Benchmark for BeBr2 (Ibam)

Volume. In the lab it is 26.77 Å³/atom (diffraction). Calculations give 26.99 Å³/atom with vdW-DF-cx, 35.9 Å³/atom with GGA-PBE, 26.84 Å³/atom with MACE-MPA-0+D3(BJ) (machine-learned potential), 26.31 Å³/atom with SevenNet-0+D3(BJ) (machine-learned potential), 24.36 Å³/atom with DFT-LDA, 29.18 Å³/atom with GGA-PBEsol, 30.42 Å³/atom with MS2, 29.03 Å³/atom with r2SCANh, 26.35 Å³/atom with optB88-vdW, 32.82 Å³/atom with MACE-MPA-0 (a learned potential that was trained on PBE), at its own relaxed structure and not DFT's, 35.37 Å³/atom with PBE0, 34.35 Å³/atom with HSE, 26.55 Å³/atom with PET-MAD-S 1.6+D3(BJ) (machine-learned potential) and 28.71 Å³/atom with r²SCAN.

Cohesive energy. In the lab it is 208.2 kcal/mol, or 3.009 eV per atom (298 K). Calculations give 3.31 eV/atom with r²SCAN, 3.42 eV/atom with r2SCAN+rVV10, 3.26 eV/atom with diffusion Monte Carlo, on the r2SCAN+rVV10 structure, 3.32 eV/atom with AFQMC, on the r2SCAN+rVV10 structure, 3.07 eV/atom with RPA, on the r2SCAN+rVV10 structure and 3.3 eV/atom with diffusion Monte Carlo on cohesion (with LDA's fixed nodes).

Highest zone-center phonon (calculated without LO-TO splitting). In the lab it is 585 cm⁻¹ (powder, Raman spectroscopy). Calculations give 590.3 cm⁻¹ with PBE+D3(BJ), 581.4 cm⁻¹ with rev-vdW-DF2, 604 cm⁻¹ with PET-OMAD-S+D3(BJ) (machine-learned potential), 603.5 cm⁻¹ with MACE-MPA-0+D3(BJ) (machine-learned potential), 598.1 cm⁻¹ with r2SCAN+D3(BJ) and 596 cm⁻¹ with r2SCAN+rVV10.